| Crystal | Space group | Case | Method | Volume per atom [Å³ per atom] | experiment |
|---|---|---|---|---|---|
| rocksalt yttrium mononitride | #225 | -1% uniaxial strain along [001] | DFT-PBEsol | 14.2 | unstrained YN (Fm-3m): volume = 14.50 Å³/atom (diffraction) |